PBE gives Ag1 Al2 Ti1 [P4/mmm, tetragonal] a volume of 16.3 Å³ per atom. PBE predicts that silica [I$\bar{4}$, tetragonal] has a volume of 16.5 Å³ per atom. Experiment gives SiO2 (P3121) a volume of 12.56 Å³/atom (diffraction). PBE+D3(BJ) predicts that Mo2S3Se [P3m1] has a volume of 17.9 Å³ per atom. PBE gives Hg5 Mg1 S3 Se3 [Pm, monoclinic] a volume of 28.7 Å³ per atom. LDA predicts that rock-salt indium nitride [Fm$\bar{3}$m, cubic] has a volume of 12.1 Å³ per atom. In experiments on InN (P63mc), the volume is 15.39 Å³/atom (diffraction). PBE+D3(BJ) predicts that Cd1 Cl1 Hg1 P1 [Pmm2, orthorhombic] has a volume of 28.1 Å³ per atom. MACE-MPA-0 (machine-learned potential) predicts that Hf1 O6 Pb1 Sc2 [Pmn2$_1$, orthorhombic] has a volume of 12.7 Å³ per atom. PBE+D3(BJ) gives Nb1 S2 Sc1 Se2 [P3m1, trigonal] a volume of 20.2 Å³ per atom. PBEsol predicts that Al7Te10 [R32] (+0.5% biaxial strain in the (10-10) plane) has a volume of 31.7 Å³ per atom. PBE gives Cd3 S1 Se1 Te1 [Imm2, orthorhombic] (under biaxial strain of -1% in the (001) plane) a volume of 30.3 Å³ per atom. PBE predicts that Fe1 Mn1 Ni6 [P4/mmm, tetragonal] (under uniaxial strain of +0.8% in the [001] direction) has a volume of 11.3 Å³ per atom. PET-OMat-S (machine-learned potential) gives rock-salt tantalum carbide (under biaxial strain of -2% in the (001) plane) a volume of 10.9 Å³ per atom. Measurements on unstrained TaC (Fm-3m) find a volume of 11.04 Å³/atom (diffraction). MACE-MPA-0 (machine-learned potential) gives sodium lanthanum oxide [I4$_1$/amd, tetragonal] a volume of 16.6 Å³ per atom. SevenNet-0 (machine-learned potential) gives La2 O9 Sn3 Sr1 [P$\bar{3}$m1, trigonal] a volume of 15.2 Å³ per atom. PET-MAD-S 1.6+D3(BJ) (machine-learned potential) gives As4 Ba3 Cd2 [C2/m, monoclinic] (under uniaxial strain of -3.6% in the [010] direction) a volume of 28.9 Å³ per atom. As measured, unstrained As4 Ba3 Cd2 (C2/m) has a volume of 29.56 Å³/atom (296 K, diffraction). PBE predicts that LiScNb2O6 [P4/mmm] has a volume of 12.5 Å³ per atom. PET-OMat-S (machine-learned potential) gives gallium-I a volume of 20.3 Å³ per atom. When it is measured, the volume is 19.59 Å³/atom (diffraction). SevenNet-0 (machine-learned potential) predicts that rutile VO2 [P42/mnm] has a volume of 10.4 Å³ per atom. Measurements on it find a volume of 9.77 Å³/atom (diffraction). CHGNet 0.3.0 (machine-learned potential) gives ordered Cd$_{0.25}$Zn$_{0.75}$O [Pm, monoclinic] a volume of 13.5 Å³ per atom. PBE+D4 predicts that In3Na5O4 [I4/mmm] has a volume of 17.5 Å³ per atom. PBE+D3(BJ) gives Re1 S1 Se1 [P6$_3$mc, hexagonal] a volume of 17.9 Å³ per atom. SCAN gives Ca3 O4 Zn1 [Pm$\bar{3}$m, cubic] a volume of 12.8 Å³ per atom. PBEsol gives Al2 Ga4 N3 P3 [P3m1, trigonal] a volume of 15.3 Å³ per atom. PBE gives Al1 As1 Ga1 Sb1 [R3m, rhombohedral] (2 GPa) a volume of 25.8 Å³ per atom. PET-OMat-S (machine-learned potential) predicts that PbAl [R-3m] has a volume of 25.8 Å³ per atom. PBE predicts that MgTaHg6 [P-6m2] has a volume of 21.5 Å³ per atom. MACE-MPA-0 (machine-learned potential) gives Ta6CAsN4 [Pm] a volume of 12.8 Å³ per atom. PBEsol gives Bi1 S1 Sb1 Te2 [Pm, monoclinic] a volume of 30.6 Å³ per atom. PBE gives C1 Mo4 Ni2 [Fd$\bar{3}$m, cubic] a volume of 12.8 Å³ per atom. PBE gives ordered Cd$_{0.5}$Zn$_{0.5}$Se [P3m1, trigonal] a volume of 26.6 Å³ per atom. vdW-DF2 predicts that Ir3Co3Al2 [P-6m2] (remark: doubtful) has a volume of 14.2 Å³ per atom. CHGNet 0.3.0 (machine-learned potential) gives Mn1 Na1 Sb1 [P4/nmm, tetragonal] (under uniaxial strain of -2% in the [110] direction) a volume of 24.1 Å³ per atom.